Q: What does PBEsol give for RhCuAl<sub>2</sub> (P4/mmm)?
A: The density of states within about 0.2 eV of the Fermi energy is 0.295 states/eV per atom and the average Fermi velocity is 7.153 10⁵ m/s.

Q: What does LDA give for CuZn<sub>3</sub>O<sub>4</sub> (C2/m) (biaxial ε<sub>∥</sub> = -1.5%, (001) plane)?
A: The magnetic moment is 0.10 μ_B/atom.

Experimentally, unstrained MgO (NaCl type, Fm-3m) has an electronic permittivity of 2.95 (infrared reflectivity oscillator fit). Experimentally, unstrained MgO (periclase, Fm-3m) has a refractive index of 1.735 (at 589 nm).
Q: What does LDA give for rocksalt magnesium oxide (biaxial ε<sub>∥</sub> = +2.4%, (111) plane)?
A: The lowest Γ-point phonon frequency excluding acoustic modes (imaginary reported as negative) is 372.8 cm^-1, the relative permittivity ε<sub>r</sub> (electronic contribution, averaged over directions) is 3.216, the directionally averaged long-wavelength refractive index is 1.793 and the double refraction (n<sub>e</sub> − n<sub>o</sub>) is -0.014.

When CoFe (CuZn type, Pm-3m) is measured, the saturation moment per atom is 2.35 μB (0 K, ordered state).
Q: What does PBEsol give for CoFe (Cmmm)?
A: The magnetic moment is 2.19 μ_B/atom.

Q: What does PBEsol give for ZrNi4Ag (F-43m)?
A: The volume per atom is 12.8 Å^3/atom.

Q: What does RPBE give for a two-dimensional crystal of PtSe<sub>2</sub> (platinum diselenide) (-1% equibiaxial in-plane strain)?
A: The ionisation energy is 5.58 eV.

Task: estimate the PBE result for Pb<sub>4</sub>HgSe<sub>5</sub> (I4/mmm) (remark: doubtful).
Answer: density of states within about 0.2 eV of the Fermi energy 0.071 states/eV per atom

In experiments on unstrained LiOsO3 (centrosymmetric R-3c), a = 5.07, c = 13.224 Å (300 K, neutron diffraction).
Task: estimate the r²SCAN result for LiOsO<sub>3</sub> (lithium osmate) (R-3c) (biaxial ε<sub>∥</sub> = -3%, (0001) plane).
Answer: lattice constant a 4.938 Å, lattice parameter c 13.54 Å, ρ<sub>calc</sub> 8.543 g/cm3, mean nearest-neighbor separation 1.851 Å, shortest Li–neighbor distance in the first coordination shell 1.833 Å and distance from Li to its farthest first-shell neighbor 1.833 Å

Task: estimate the PBEsol result for δ′-LiAl<sub>3</sub> (Pm-3m) (shear strain of +6.75% between the [001] and [110] directions) (remark: doubtful).
Answer: average Fermi velocity 11.40 10⁵ m/s

Q: What does PBEsol give for Ta<sub>2</sub>W<sub>3</sub>Mo (Cmm2)?
A: The density of states within about 0.2 eV of the Fermi energy is 0.501 states/eV per atom.

Task: estimate the SevenNet-l3i5 (machine-learned potential) result for Pb<sub>2</sub>SnO<sub>4</sub> (lead-tin yellow type I) (P4<sub>2</sub>/mbc) (at 6 GPa).
Answer: volume per atom 16.5 Å^3/atom

Task: estimate the PBE result for Ga<sub>2</sub>PAs (P3m1) (shear strain of +4.5% between the [11-20] and [1-100] directions).
Answer: conduction-band effective mass 0.06 mₑ

Q: What does r²SCAN give for L12 ZrIr3 (Pm-3m)?
A: The density of states within about 0.2 eV of the Fermi energy is 0.640 states/eV per atom, the average Fermi velocity is 5.284 10⁵ m/s, the arithmetic mean of the Voigt and Reuss shear moduli is 164.5 GPa, the VRH-averaged elastic modulus E is 415.1 GPa, the elastic stiffness constant C<sub>11</sub> is 440.2 GPa and the elastic stiffness constant C<sub>12</sub> is 216.2 GPa.

Task: estimate the PBEsol result for ZrO<sub>2</sub> (zirconia) (P4<sub>2</sub>/nmc) (uniaxial strain ε = +3% along [001]).
Answer: elastic strain energy 7.878 meV per atom and uniaxial tensile stress (negative in compression) 7.607 GPa

In experiments on GaSe (P63/mmc), the band gap is 1.98 eV (295 K, optical absorption).
Q: What does GW (G0W0@PBE) give for 2H beta-gallium selenide (remark: doubtful: the step to a band edge, which was taken from another method's bands, may not hold here)?
A: The calculated band gap is 1.56 eV.

Task: estimate the revPBE result for In<sub>3</sub>Ag<sub>5</sub>O<sub>4</sub> (Cm) (remark: doubtful: it includes the strain energy of another functional's geometry).
Answer: ΔH<sub>f</sub> -0.18 eV per atom